{"compound": "Ag4GeO4", "space_group": "P42/n", "method": "DFT (r2SCAN)", "magnetic moment [μB/atom]": 0.0}
{"compound": "tetragonal Mo2 O6 Sc1(110) surface", "space_group": "P4₂/mnm, tetragonal", "method": "DFT (r2SCAN)", "work function [eV]": 4.6}
{"compound": "chalcopyrite LiAlTe₂", "method": "ensemble Monte Carlo (on r²SCAN's valleys corrected by HSE06)", "drift velocity of electrons in an electric field of 100 kV/cm [10⁷ cm/s]": 0.63}
{"compound": "trigonal La1 O6 Sb1 Zr1", "space_group": "P312, trigonal", "method": "r²SCANh", "remark": "without LO-TO splitting", "highest phonon wavenumber at q = 0 (without LO–TO splitting) [cm⁻¹]": 675}
{"compound": "trigonal Mg3 S2 Se1", "space_group": "P3̄m1, trigonal", "system": "temperature: 600, bands: hse06, carriers: holes, doping: 19", "method": "perturbation theory (r²SCAN)", "ion-clamped dielectric constant passed to AMSET": 5.2}
{"compound": "epsilon-Ag₂V₄O₁₁", "lab value": "volume = 12.13 Å³/atom (diffraction)", "method": "r²SCAN+D4", "atomic volume [Å³ per atom]": 12}
{"compound": "orthorhombic Ga2 Mg1 N4 Si1", "space_group": "Pmn2₁, orthorhombic", "method": "DFT (r2SCAN)", "magnetic moment [μB/atom]": 0.0}
{"compound": "monoclinic Cu2 Si1 Te3", "space_group": "Cc, monoclinic", "system": "temperature: 600, carriers: electrons, doping: 19", "method": "DFT (r2SCAN)", "fraction of electron scattering due to polar phonons in the pure crystal at 600 K [%]": 50, "inverse electron lifetime due to polar phonons in the impurity-free crystal at 600 K [per ps]": 20.6, "electrical conductivity at an electron concentration of 10¹⁹ cm⁻³ and 600 K (AMSET) [S/cm]": 85, "deformation potential constant E_1 for electrons [eV]": 4.5, "ion-clamped dielectric constant passed to AMSET": 14.6}
{"compound": "AuSn5As4", "space_group": "I4/mmm", "method": "derived from Eliashberg theory (on r²SCAN's linear response, with PBEsol's spin-orbit correction)", "depairing current density J_d of the defect-free crystal [MA/cm²]": 45}
{"compound": "triclinic Br1 Mo1 Te4", "space_group": "P1̄, triclinic", "method": "r²SCAN+rVV10", "modulus of elasticity in shear [GPa]": 11, "Young's modulus (Y) [GPa]": 29}
{"compound": "rhombohedral N5 Zr8", "space_group": "R3̄m, rhombohedral", "method": "isotropic Eliashberg theory in r²SCAN", "isotropic Migdal–Eliashberg critical temperature [K]": 5.3}
{"compound": "tetragonal Ge2 Mo1 Ti2", "space_group": "P4/mbm, tetragonal", "method": "DFT (r2SCAN)", "enthalpy of formation [eV per atom]": -0.6}